DFT results

## Hg4PbS5 [I4/mmm], same cell size and shape as PbCd4S5
HSE06 results
DOS within ~0.2 eV of E_F: 0.144 states/eV per atom

## ordered Ta0.5Nb0.5Pd3 [P-6m2], -1% equibiaxial strain in (11-20)
r2SCAN results
DOS within ~0.2 eV of E_F: 0.500 states/eV per atom
E_strained − E_unstrained: 3.790 meV atom⁻¹
mean biaxial stress (tension positive): -3.978 GPa

## Pt2Ca3Sr2 [C2/m]
LDA results
DOS within ~0.2 eV of E_F: 0.379 states/eV per atom

## AlRhMo2 [P4/mmm]
OFR2 results
DOS within ~0.2 eV of E_F: 0.633 states/eV per atom
avg. Fermi velocity v_F: 2.812 10⁵ m/s

## AgZrHf [I4mm]
PBEsol results
DOS within ~0.2 eV of E_F: 0.516 states/eV per atom
avg. Fermi velocity v_F: 4.414 10⁵ m/s
Hill-averaged shear modulus G_H: 49.59 GPa
modulus of elasticity (Hill average): 130.6 GPa
ΔE (vs. P4/nmm phase): -2.32 meV atom⁻¹
ν_H: 0.317

## CoPtO2 [R-3m], under +3.38% shear between [1-100] and [0001]
r2SCAN results
DOS within ~0.2 eV of E_F: 0.119 states/eV per atom
E_strained − E_unstrained: 3.138 meV atom⁻¹
shearing stress: 2.913 GPa

## Zr2Mo2C3N [R-3m]
PBEsol results
DOS within ~0.2 eV of E_F: 0.373 states/eV per atom

## L12 FePt3 [Pm-3m], at 10 GPa
LDA results
remark: not the ground state
DOS within ~0.2 eV of E_F: 1.334 states/eV per atom
avg. Fermi velocity v_F: 2.959 10⁵ m/s
spin polarization near E_F: -41.70 %
maximum local spin moment: 3.024 Bohr magnetons
lab value: FePt3 (Pm-3m) at ambient pressure: ordered moment = 3.3 μB (for Fe, neutron diffraction)

## Cu2Al5 [R-3m], +1.6% biaxial strain in the (0001) plane
PBEsol results
DOS within ~0.2 eV of E_F: 0.358 states/eV per atom
E_strained − E_unstrained: 3.815 meV atom⁻¹
mean biaxial stress (tension positive): 2.557 GPa

## Ta5TiGa2C2 [Amm2]
SCAN+rVV10 results
DOS within ~0.2 eV of E_F: 0.394 states/eV per atom

## HgPbTe2 [Amm2]
SCAN results
DOS within ~0.2 eV of E_F: 0.564 states/eV per atom

## Al6MnSr [P4/mmm]
r2SCAN results
DOS within ~0.2 eV of E_F: 0.363 states/eV per atom
spin polarization near E_F: -16.00 %
maximum local spin moment: 3.196 Bohr magnetons
element-resolved orbital moment for the most magnetic element: 0.007 Bohr magnetons

## CoFe2Pt3 [Pmm2]
PBEsol results
DOS within ~0.2 eV of E_F: 0.911 states/eV per atom
spin polarization near E_F: -53.81 %
maximum local spin moment: 2.743 Bohr magnetons

## ordered PuAs0.75P0.25 [Pm-3m], +1.5% equibiaxial strain in (001)
HSE06 results
remark: doubtful: the cells may be in different spin or electronic states, so their differences needn't come from the stated change
DOS within ~0.2 eV of E_F: 0.633 states/eV per atom
spin polarization near E_F: 94.34 %
maximum local spin moment: 4.715 Bohr magnetons

## Ba2PtAl [R3m]
PBEsol results
DOS within ~0.2 eV of E_F: 1.043 states/eV per atom
avg. Fermi velocity v_F: 2.801 10⁵ m/s

## Ti3TaC4 [Pm-3m]
PBEsol results
DOS within ~0.2 eV of E_F: 0.220 states/eV per atom
Hill-averaged shear modulus G_H: 205.5 GPa
modulus of elasticity (Hill average): 498.6 GPa
elastic stiffness c11: 599.3 GPa
elastic stiffness c12: 134.8 GPa
elastic stiffness c44: 189.4 GPa